[GGA-PBE] TiNb₃Al₂C₂ (P-3m1), (0001) biaxial strain, ε = +1%: density of electronic states g(E) within roughly 0.4 eV on either side of the Fermi level = 0.393 states/eV per atom, E_strained − E_unstrained = 2.725 meV/atom, mean in-plane stress (negative in compression) = 3.187 GPa
[GGA-PBEsol] β-Fe₂PO₅, uniaxial [001] strain of -0.8%: density of electronic states g(E) within roughly 0.4 eV on either side of the Fermi level = 0.536 states/eV per atom, highest spin moment of any atom = 3.537 Bohr magnetons, E_strained − E_unstrained = 0.361 meV/atom, σ (uniaxial, tension positive) = -1.077 GPa; vs observed: unstrained Fe2PO5 (Pnma): ordered moment 4.22 μB (for Fe, the larger of two iron sites, at 12.1 K)
[r2SCAN+rVV10] ordered Hf₀.₂₅Zr₀.₂₅Ti₀.₅Cr₂ (P3m1): density of electronic states g(E) within roughly 0.4 eV on either side of the Fermi level = 0.743 states/eV per atom
[GGA-PBE] In₂AlPSb₂ (C2/m), external pressure of 6 GPa: density of electronic states g(E) within roughly 0.4 eV on either side of the Fermi level = 0.304 states/eV per atom
[GFN1-xTB (tight binding)] As2ScB3N6 (P3m1): density of electronic states g(E) within roughly 0.4 eV on either side of the Fermi level = 0.406 states/eV per atom
[rev-vdW-DF2] WC₂SiO₈ (P3): density of electronic states g(E) within roughly 0.4 eV on either side of the Fermi level = 0.364 states/eV per atom
[GGA-PBE] CrMn3O8 (C2/m), +0.8% uniaxial strain along [001]: density of electronic states g(E) within roughly 0.4 eV on either side of the Fermi level = 0.292 states/eV per atom, degree of spin polarisation around EF = -44.60 %, highest spin moment of any atom = 2.529 Bohr magnetons, E_strained − E_unstrained = 0.170 meV/atom, σ (uniaxial, tension positive) = 0.759 GPa
[r²SCAN] KAgO (R3m): density of electronic states g(E) within roughly 0.4 eV on either side of the Fermi level = 0.247 states/eV per atom
[AM05] Ta₆CN₂ (P312): density of electronic states g(E) within roughly 0.4 eV on either side of the Fermi level = 0.309 states/eV per atom
[DFT-LDA] NbMoReWS₈ (Pmm2): density of electronic states g(E) within roughly 0.4 eV on either side of the Fermi level = 0.358 states/eV per atom
[DFT-LDA] W₂TiVS₈ (Cmm2): density of electronic states g(E) within roughly 0.4 eV on either side of the Fermi level = 0.594 states/eV per atom
[rev-vdW-DF2] Hf₂Ru₅N₇ (C2/m): density of electronic states g(E) within roughly 0.4 eV on either side of the Fermi level = 0.506 states/eV per atom
[GFN1-xTB (tight binding)] TaWMo₂Se₈ (Pmm2), (010) biaxial strain, ε = -2.4%: density of electronic states g(E) within roughly 0.4 eV on either side of the Fermi level = 0.325 states/eV per atom, E_strained − E_unstrained = 12.73 meV/atom, mean in-plane stress (negative in compression) = -4.541 GPa
[GFN1-xTB (tight binding)] TaMo3Se8 (P-6m2), +0.8% biaxial strain in the (0001) plane: density of electronic states g(E) within roughly 0.4 eV on either side of the Fermi level = 0.288 states/eV per atom, E_strained − E_unstrained = 1.334 meV/atom, mean in-plane stress (negative in compression) = 1.247 GPa
[GGA-PBE] δ-MoN (P63mc), +1% biaxial strain in the (0001) plane: density of electronic states g(E) within roughly 0.4 eV on either side of the Fermi level = 0.404 states/eV per atom, E_strained − E_unstrained = 3.565 meV/atom, mean in-plane stress (negative in compression) = 5.427 GPa
[GGA-PBE] EuSrO₂ (P2/m), uniaxial [001] strain of +3.6%: density of electronic states g(E) within roughly 0.4 eV on either side of the Fermi level = 0.541 states/eV per atom, degree of spin polarisation around EF = 81.79 %, highest spin moment of any atom = 6.602 Bohr magnetons, E_strained − E_unstrained = 9.407 meV/atom, σ (uniaxial, tension positive) = 5.076 GPa